Al2GaBP4 (space group R3m) (lattice parameters set to GaAl2BAs4 values) was studied in r2SCAN+SOC, where its theoretical minimum direct band gap equals 0.919 eV.
ordered Ge0.25Si0.75 (space group P-6m2) was studied in r2SCAN+SOC, where its theoretical minimum direct band gap equals 1.011 eV.
Within r2SCAN+D3(BJ), KRb2Cl3 (space group P-3m1) (lattice parameters set to Rb2KBr3 values) is found to have a theoretical minimum direct band gap of 5.141 eV.
Within DSH, Ba2HgO2Br2 (space group C2/m) is found to have a theoretical minimum direct band gap of 6.436 eV.
Al3ScSi2O10 (space group Pnn2) was studied in r2SCAN0, where its theoretical minimum direct band gap equals 7.911 eV.
Cd2MgS2Te (space group P3m1) (at 3 GPa) was studied in evGW@r2SCAN, where its theoretical minimum direct band gap equals 1.404 eV.
AuRb2Cl (space group R-3m) was studied in HSE06 hybrid DFT, where its theoretical minimum direct band gap equals 3.568 eV.
Within HSE06 hybrid DFT, Zn2BeMgS4 (space group R3m) is found to have a theoretical minimum direct band gap of 3.940 eV and a directional harmonic mean hole mass ⟨1/mh*⟩⁻¹ of 0.551 m_e.
Within HISS+SOC, BeCd4Te5 (space group R3m) is found to have a theoretical minimum direct band gap of 1.749 eV.
Within DD-PBE0, ScBiSbInO6 (space group R3) (at 6 GPa) is found to have a theoretical minimum direct band gap of 4.211 eV.
AlSc2Y2N5 (space group R3m) was studied in DFT (PBEsol) (remark: doubtful: the gap is so narrow that the bands may be crossed or inverted), where its theoretical minimum direct band gap equals 0.915 eV.
Experimentally, LiO (P63/mmc) at ambient pressure has an optical gap of 3.0 eV (powder, 295 K, UV/Vis diffuse reflectance). Within DD-RSH-CAM, LiO (space group P42/mnm) (at 5 GPa) is found to have a theoretical minimum direct band gap of 9.209 eV.